- tetragonal Sn3Pd4YBa2 (P-4m2, tetragonal): r²SCAN bare Drude plasma energy 3.15 eV, minimum principal-axis bare plasma energy ħω_p,min 1.69 eV, lowest plasmon energy 11.70 eV, plasmonic quality factor −ε1/ε2 at 633 nm 0.32, absorptance averaged over the solar spectrum in the opaque limit 45 %, luminous transmittance of a 10 nm thick film 41 %
- BaYInO4 (P21/c): r²SCAN principal component of the electric field gradient at the barium site 13.3 ×10²¹ V/m², η of the EFG at Ba 0.15, magnitude of the Ba quadrupole coupling constant 76.1 MHz, highest NQR transition frequency for Ba 38.2 MHz, principal component of the electric field gradient at the yttrium site 7.11 ×10²¹ V/m², η of the EFG at Y 0.49
- monoclinic ZrSc3S4 (P2/c, monoclinic): r²SCAN Re εr at 633 nm wavelength -9.7, imaginary permittivity ε″ at 633 nm 4.4
- triclinic C11H12F6 (P-1, triclinic): r2SCAN+rVV10 electron effective mass at 2° from the a axis 6.8 m0
- orthorhombic ZnBa2AsP (Pmmn, orthorhombic): HSE computed minimum direct band gap 0.70 eV, computed band gap with SOC 0.63 eV
- Mo12CoSi3 (Pmmm): r²SCAN mean Mo Bader volume 14.7 Å³, mean Co Bader volume 12.6 Å³, mean Si Bader volume 14.6 Å³
- triclinic Ba2Cu7As6O24 (P-1, triclinic): r²SCAN E_hull 4 meV per atom, cohesive energy (E_coh) 4.40 eV atom⁻¹, density ρ 5.13 g/cm³
- orthorhombic AlCa3Sb3 (Pnma, orthorhombic): r2SCAN+rVV10 bulk modulus B0 43 GPa [experiment: bulk modulus = 39.1 GPa (polycrystal, 300 K, ultrasonic sound velocities)]